compound	space group	theory	formation energy [eV atom⁻¹]	measured
magnesium indium nitride Mg6In2N	P4/mmm	DFT (r2SCAN)	-0.31	-
CsOs16Sb2Si14	P4/mmm	DFT (r2SCAN)	-0.30	-
tantalum niobium carbide TaNbC2	P6_3/mmc	DFT-PBEsol	-0.67	-
NaNi8Si2Sr5Zn2	P-3m1	r²SCAN+rVV10	-0.27	-
hafnium selenide Hf3Se2	I4/mmm	optB86b-vdW	-0.96	-
copper selenide Cu3Se2	Imma	DFT (r2SCAN)	-0.19	Cu3Se2 (P-421m): formation enthalpy = -98.9 kJ/mol (powder, 298.15 K, calorimetry)
ClLaMoO4	Pc	DFT (r2SCAN)	-2.78	-
CuITe2	P2_1/c	r²SCAN+D4	-0.14	-
GeNi3Si5	P-3m1	DFT (r2SCAN)	-0.30	-
NaNiO6Si2	C2/c	DFT (r2SCAN)	-2.34	-
CdN10OP6	C2/m	r²SCAN+rVV10	-0.69	-
Ag15Ge2N32P15	P1	r²SCANh	-0.15	-
BeMgP4Si2	P2_1	hybrid DFT (HSE06)	-0.43	-
orthorhombic Ag2O4S	-	DFT (r2SCAN)	-0.96	formation enthalpy = -715 kJ/mol (orthorhombic, 298 K)
sodium tin nitride NaSnN	P4/nmm	DFT (r2SCAN)	0.30	-
hafnium beryllium carbide HfBe2C2	P-3m1	hybrid DFT (HSE06)	-0.53	-